1. Ca3SeC3 (11-20) surface in P-6m2, hexagonal, slab thickness = 8.1 Å: sX-LDA VBM depth below vacuum 3.40 eV
2. KNaZnO2 in C2/c, (001) surface, 6.7 Å film: r2SCAN+rVV10 VBM depth below vacuum 3.98 eV
3. MgCd2Se3 (010) surface in Imm2, orthorhombic, slab thickness = 6.4 Å: N12 VBM depth below vacuum 5.65 eV
4. CdS (101) surface in P4_2/mnm, tetragonal, slab thickness = 10.7 Å: r²SCAN VBM depth below vacuum 6.26 eV; vs measured: CdS (phase not stated): ionisation energy 7.26 eV (photothreshold)
5. KTlI2 (11-20) surface in R-3m, rhombohedral, slab thickness = 9.8 Å: HSEsol VBM depth below vacuum 5.84 eV
6. Cd2HgSeTe2 (010) surface in Cm, monoclinic, slab thickness = 9.0 Å: N12-SX VBM depth below vacuum 5.53 eV
7. Zr4S7Se in Cm, monoclinic, sheet, 2-layer-thick film: r2SCAN+D3(BJ) VBM depth below vacuum 6.61 eV
8. LaSbO4 (001) surface in C2/c, monoclinic, slab thickness = 6.1 Å: HISS VBM depth below vacuum 7.27 eV
9. InAl3As3Sb (11-20) surface in P3m1, trigonal, slab thickness = 4.2 Å: N12-SX VBM depth below vacuum 5.73 eV
10. HgP2 (001) surface in P4_32_12, tetragonal, slab thickness = 9.8 Å: HSEsol VBM depth below vacuum 5.16 eV
11. Ge2SSe in P2_1/c, monoclinic, sheet, 1-layer slab: LDA VBM depth below vacuum 4.93 eV; vs measured: Ge2SSe (alloy, Pnma): ionisation energy 5.6 eV (XPS)
12. ScAgP2Se6, Te_Se center in a sheet, 1 of 18 replaced: PBEsol VBM depth below vacuum 5.53 eV